Task: estimate the GGA-PBEsol result for a (010)-oriented surface of Mg2SiO4 (Pbam) (t_film = 13.2 Å).
Answer: VBM depth below vacuum 5.87 eV

Q: What does GGA-PBE give for a (11-20)-oriented surface of ordered Si0.5Ge0.25Sn0.25 (R3m) (film thickness: 4.1 Å, termination: H)?
A: The electron affinity (EA) is 3.00 eV.

Task: estimate the GGA-PBEsol result for a substitutional Li impurity at the Mg site in dolomite-type MgCdC2O6 (R-3) (substitution level 1/4).
Answer: computed largest energy gap near the Fermi level 3.596 eV and computed HOMO-LUMO gap 0.000 eV

Task: estimate the GGA-PBEsol result for a (10-10)-oriented surface of C14 ZrMn2 (t_film = 12.6 Å).
Answer: DOS near E_F (about ±0.2 eV) 1.289 states/eV per atom, electron spin polarization in an energy window around E_F 16.05 % and maximum local spin moment 2.961 μB

Q: What does GGA-PBEsol give for ordered InP0.5As0.5 (Cm) (-1.5% biaxial epitaxial strain on (10-10), i.e. {211} referred to the cubic parent cell)?
A: The lattice parameter a is 7.406 angstrom, the length of lattice vector b is 4.167 angstrom and the cell length c is 7.266 angstrom.

Task: estimate the GGA-PBE result for a (0001)-oriented surface of geikielite (MgTiO3) (t_film = 13.9 Å) (remark: doubtful: it includes the strain energy of another functional's geometry).
Answer: γ_surf 1.06 J/m²

Task: estimate the GGA-PBEsol result for BeMgO2 (P3m1).
Answer: computed E_gap 4.27 eV

Task: estimate the GGA-PBE result for a substitutional N impurity at the O site (site 2 of 2) in ordered Ge0.5Si0.5O2 (C222_1) (substitution level 1/16).
Answer: total spin moment per cell 1 μB

Task: estimate the HSE06@PBE result for Cs2RbSn3Br9 (P-3m1).
Answer: computed E_gap 1.03 eV

Q: What does HSE06@PBE give for a substitutional Si impurity at the Ge site in beta-Ge3N4 (substitution level 1/12)?
A: The computed largest energy gap near the Fermi level is 3.508 eV and the computed HOMO-LUMO gap is 3.508 eV.

Q: What does MS2 give for a (11-20)-oriented surface of NbS (P-6m2) (t_film = 8.2 Å)?
A: The WF is 4.03 eV.

Q: What does PET-OMat-S (machine-learned potential) give for a neutral Hf interstitial in ordered Hf0.8Zr0.2C (C2/m) (supercell size: 30 atoms, reference: pure elements)?
A: The defect formation energy is 9.99 eV.

Q: What does DFT-LDA give for an ultrathin sheet of AlB3N4?
A: The VBM depth below vacuum is 5.86 eV.

Task: estimate the SCAN result for Zr2Si2SO7 (Cm).
Answer: computed E_gap 3.27 eV

Measurements on In2O3 (Ia-3) find an electron affinity of 4.5 eV.
Task: estimate the GGA-PBEsol result for a (0001)-oriented surface of corundum-type In2O3 (R-3c) (t_film = 9.7 Å).
Answer: electron affinity (EA) 5.17 eV

Experiment gives BN (P-6m2) an optical gap of 5.83 eV (film, 1 layer, UV-vis absorption).
Task: estimate the DFT-LDA result for a sheet of BN (P-6m2) (2 layers).
Answer: computed E_gap 4.29 eV

When MgS (Fm-3m) is measured, the volume is 17.61 Å³/atom (diffraction).
Task: estimate the DFT-LDA result for rock-salt MgS (Fm-3m).
Answer: average volume per atom 17.3 Å^3/atom

Q: What does rSCAN give for a (010)-oriented surface of ordered PbS0.8Se0.2 (C2/m) (t_film = 4.3 Å)?
A: The electron affinity (EA) is 3.07 eV.

Q: What does PBEsol+D3(BJ) give for an ultrathin sheet of Bi6Sb2SeS11 (remark: doubtful: the k-points may have missed a band edge, or a crossing of bands)?
A: The computed E_gap is 0.86 eV.

Task: estimate the GFN1-xTB (tight binding) result for ordered MoS1.75Se0.25 (P3m1) (remark: doubtful: it relaxed to a cell whose proportions differ from the given one's by over 8%).
Answer: bulk modulus B_0 52 GPa

Task: estimate the DFT-LDA result for a (010)-oriented surface of ferroelectric NaNO2 (t_film = 10.8 Å).
Answer: electron affinity (EA) 4.51 eV

In experiments on SnO (P4/nmm), the electron affinity is 3.8 eV (printed film about 4 nm thick, UPS).
Task: estimate the PBE+D3(BJ) result for a sheet of α-SnO (P4/nmm) (3 layers).
Answer: electron affinity (EA) 3.83 eV

Q: What does GGA-PBEsol give for a (110)-oriented surface of ordered Sn0.5Ge0.5 (F-43m) (film thickness: 8.6 Å, termination: H)?
A: The surface formation energy with respect to the bulk and H2 molecules is 0.421 J/m².

Q: What does GGA-PBE give for Hf2TiSnO8 (P2)?
A: The formation energy from the elements is -2.86 eV per atom.